1. tetragonal Mg₄RbSb₃ [P4/mmm, no. 123], pressurized to 8 GPa: vdW-DF2 computed min. direct gap 0.950 eV
2. trigonal GeS [P3m1, no. 156]: r²SCAN+rVV10 computed min. direct gap 2.087 eV [lab value: GeS (Pnma): smallest direct gap = 1.6 eV (single crystal, room-temperature absorption)]